DFT results

Pt₅S₂Se₈ [#164] was studied in PBE+D3(BJ), where its a-axis length equals 3.731 angstrom and its c lattice constant equals 23.91 angstrom. Within MACE-MPA-0 (machine-learned potential), the (100) surface of Si3GeSn2 [Imm2] (6.2 Å film, hydrogen-capped) is found to have an E_surf with the bulk solid and H₂ molecules as reference states of 0.196 J/m^2. Within HSE06 hybrid DFT, a (110) slab of chalcopyrite InCuS₂ (5.9 Å film) is found to have an EA of 3.98 eV. As measured, InCuS2 (chalcopyrite, I-42d) has an electron affinity of 4.04 eV. Within r2SCAN meta-GGA, a (101) slab of C16 RhZr₂ (6.3 Å film) is found to have a surface energy per unit area of 1.85 J/m^2. Within optB86b-vdW, a neutral lithium interstitial defect (Liᵢ) in Si₂SnGe [#115] (32-atom cell, from the pure elements) (remark: doubtful: it includes the strain energy of another functional's geometry) is found to have an E_form of 0.03 eV. Within PET-MAD-S 1.6 (machine-learned potential), a neutral N-on-P antisite in Ga2Al2N3P [P3m1] (32-atom cell, from the pure elements) is found to have an E_form of -2.32 eV. Ag₄BrCl₃ [#221] was studied in DFT (PBEsol), where its static k value equals 13.3. A (001) slab of face-centered cubic Pt (9.9 Å film) was studied in DFT (PBEsol), where its calculated band gap equals 0.00 eV. In experiments on bulk Pt (Fm-3m), the band gap is 0 eV (a metal, no gap). Within DFT (PBEsol), AgCoO2 [R-3m] is found to have an a-axis length of 2.843 angstrom, a c lattice constant of 18.34 angstrom, a calculated density of 7.716 g/cm³, an average distance from each atom to its closest neighbor of 1.948 angstrom and a shortest nearest-neighbor distance of 1.895 angstrom. Experiment gives it a = 2.873, c = 18.336 Å (3-layer polytype, powder). Within DFT (PBE), Sc6Al3GaN10 [Amm2] is found to have an E_f of -1.37 eV/atom. The (11-20) surface of Mo3CrN4 [P-6m2] (4.2 Å film) was studied in DFT (PBE) (remark: doubtful), where its surface energy per unit area equals 2.22 J/m^2. Within r2SCAN+rVV10, a freestanding sheet of Janus SnSSe [#156] (2 layers) is found to have a calculated band gap of 1.11 eV. Experimentally, SnSSe (alloy, P-3m1) has a band gap of 1.59 eV (nanostructure, diffuse reflectance).